First-principles data

Formula  Symmetry  Case  Theory  Remark  Result  lab value
orthorhombic SnMnCu₂S₄  Aem2  using the Cu₂HgSnS₄ cell parameters  PBEsol+DMFT  -  maximum long-time d-shell magnetic moment in the paramagnetic phase 4.468 Bohr magnetons; maximum instantaneous local moment of a d shell 4.515 Bohr magnetons  -
Mn3Co  P63/mmc  at 2 GPa  HSE06  -  V/N 10 Å3/atom  -
tetragonal Be₄KAs₃  P4/mmm  -  optPBE-vdW  -  harmonic average of the effective mass of holes over crystal directions 0.278 m₀  -
hexagonal Zr₆GeBi₂  P-62m  P-62m-type order, 50% pairs of dissimilar atoms  MACE-MPA-0 (machine-learned potential)  -  V/N 23 Å3/atom  -
tetragonal Li₂Sr₂STeF₂  P4mm  -  r²SCAN+rVV10  -  m_e* 0.46 m₀  -
LiTaO2  P3m1  P3m1 order with 38% unlike pairs  MACE-MPA-0 (machine-learned potential)  -  formation energy -2.2 eV atom⁻¹  -
beta-PbO₂  P4₂/mnm  +1% biaxial strain parallel to (001)  CHGNet 0.3.0 (machine-learned potential)  -  V/N 15 Å3/atom  unstrained PbO2 (P42/mnm): volume 13.87 Å³/atom (diffraction)
LaScRh2Te2  P-4m2  -  r2SCAN  -  m_e* 0.48 m₀  -
tetragonal Mg₃AuCa  I4mm  -  HSE12+SOC  -  calculated VBM–CBM gap 0.0 eV  -
trigonal Pd₃TeSSe₄  P3m1  -  rev-vdW-DF2  -  formation energy -0.3 eV atom⁻¹  -
monoclinic ordered NiGe₀.₅Si₀.₅  P2₁  -  vdW-DF3-opt1  -  V/N 12 Å3/atom  -
Li2NaTa3O9  P-3m1  -  PBEsol  -  harmonic average of the effective mass of holes over crystal directions 1.688 m₀  -
trigonal Ga₃InNSb₃  P3m1  -  SevenNet-0 (machine-learned potential)  -  minimum optical phonon frequency ω_min at the Γ point (imaginary modes negative) -180.8 cm-1  -
tetragonal ordered Ba₁.₅Sr₀.₅NiSbO₆  P-4m2  -  r2SCAN  doubtful: a missing or small moment may come from starting with too little spin, or none  density of states N(E) averaged over approximately E_F ± 0.4 eV 0.177 states/eV per atom  -
rhombohedral ordered PbSe₀.₈Te₀.₂  R3m  -  PBEsol  -  V/N 38 Å3/atom  -
rhombohedral SnCoH₆  R-3  -  vdW-DF-cx  -  density of states N(E) averaged over approximately E_F ± 0.2 eV 0.166 states/eV per atom  -